Calculated properties

Formula & Space group & Case & Functional & Remark & Result & measured \\
\hline
kesterite silver zinc tin sulfide & - & at 8 GPa & GGA-PBEsol & - & lowest optical phonon at the zone centre (negative if imaginary) -32.30 cm⁻¹ & - \\
trigonal CoPdNi$_4$ & P3m1 & -1.2% uniaxial strain along [11-20] & PET-OMat-S (machine-learned potential) & - & volume 11.6 Å³ per atom & - \\
γ-molybdenum monocarbide & - & +1% biaxial strain in the (0001) plane & HSE & - & density of states within about 0.2 eV of the Fermi level 0.160 states/eV per atom; mean Fermi velocity 6.294 10⁵ m/s; energy relative to the unstrained cell 5.587 meV/atom; mean in-plane stress, positive in tension 8.615 GPa & - \\
monoclinic Sn$_2$Ge$_3$S$_2$Te$_3$ & Cm & +0.5% uniaxial strain along [100] & PET-MAD-S 1.6 (machine-learned potential) & without LO-TO splitting & highest zone-center phonon frequency 259 cm⁻¹ & - \\
orthorhombic Ti$_4$ZnCoN$_2$ & Amm2 & -2.4% biaxial strain in the (010) plane & PET-OMat-S (machine-learned potential) & - & lowest optical phonon at the zone centre (negative if imaginary) 38.21 cm⁻¹ & - \\
tetragonal Ti$_2$Si$_3$C$_5$ & I-4m2 & - & r²SCAN & - & calculated smallest direct gap 0.598 eV & - \\
triclinic BeCdGeOS3 & P1, triclinic & - & r²SCAN & - & highest zone-centre vibration of the computed cell 802.2 cm⁻¹; energy of mixing from BeCdGeO4 and BeCdGeS4 in the I-4 structure 39.33 meV/atom & - \\
TiCo2Pt & P4/mmm & -2.25% biaxial strain in the (001) plane & r²SCAN & doubtful & volume 12.6 Å³ per atom & - \\
rhombohedral InGa$_4$As$_2$Sb$_3$ & R3m & -0.75% uniaxial strain along [0001] & HSE & - & energy relative to the unstrained cell 0.523 meV/atom; uniaxial stress, positive in tension -0.815 GPa & - \\
tetragonal ordered RhIn$_{0.2}$Al$_{0.8}$ & P4/mmm & - & MACE-MPA-0 (machine-learned potential) & - & shear modulus (Hill average) 88.87 GPa; Young's modulus (Hill average) 229.1 GPa; elastic constant C11 307.4 GPa; elastic constant C12 119.0 GPa; elastic constant C13 133.8 GPa; elastic constant C33 247.3 GPa & - \\
tetragonal TiGeO$_4$ & I-4m2 & +1% biaxial strain in the (001) plane & M06 & - & calculated band gap 4.49 eV & - \\
HfSnO4 & Cmmm & - & r²SCAN & - & calculated band gap 3.05 eV & - \\
tetragonal CaLa$_2$Cu & P4mm & - & PET-MAD-S 1.6 (machine-learned potential) & - & shear modulus (Hill average) 13.39 GPa; Young's modulus (Hill average) 34.74 GPa; elastic constant C11 48.64 GPa; elastic constant C12 16.18 GPa; elastic constant C13 21.13 GPa; elastic constant C33 42.54 GPa & - \\
monoclinic Na$_2$LuScSeS$_3$ & Pm & - & r²SCAN & without LO-TO splitting & highest zone-center phonon frequency 298 cm⁻¹ & - \\
tetragonal YInAl$_2$N$_4$ & I-4 & - & TASK & - & mean electron effective mass 0.29 electron masses & - \\
orthorhombic BaBiS$_3$ & Imma & - & SevenNet-0 (machine-learned potential) & - & formation energy -0.94 eV per atom & - \\
rhombohedral FrKI$_2$ & R-3m & - & GGA-PBEsol & - & volume 50.4 Å³ per atom & - \\
scheelite strontium tungstate & I4$_1$/a & +1.5% uniaxial strain along [110], other dimensions held & r²SCAN & - & static dielectric constant 8.8 & unstrained SrWO4 (I41/a): static permittivity = 8.6 (powder, microwave permittivity measurement) \\
rhombohedral Mg$_2$RhAl$_3$ & R-3m & - & r²SCAN+SOC & - & volume 16.6 Å³ per atom & - \\
hexagonal cesium magnesium iodide & P6$_3$/mmc & - & HSE & - & volume 42.7 Å³ per atom & - \\
MgYLa2O & P4/mmm & - & GGA-PBEsol & without LO-TO splitting & highest zone-center phonon frequency 389 cm⁻¹ & - \\
orthorhombic Ag$_2$GeTe$_2$Se & Cmc2$_1$ & - & MACE-MPA-0 (machine-learned potential) & - & formation energy -0.14 eV per atom & - \\
hexagonal chromium mononitride & P-62m & - & r²SCAN+SOC & - & net magnetic moment 0.62 μB per atom & - \\
rhombohedral Ag$_3$LuBr$_6$ & R3 & - & DFT-LDA & doubtful & hole mass (harmonic mean over directions) 1.856 m_e & - \\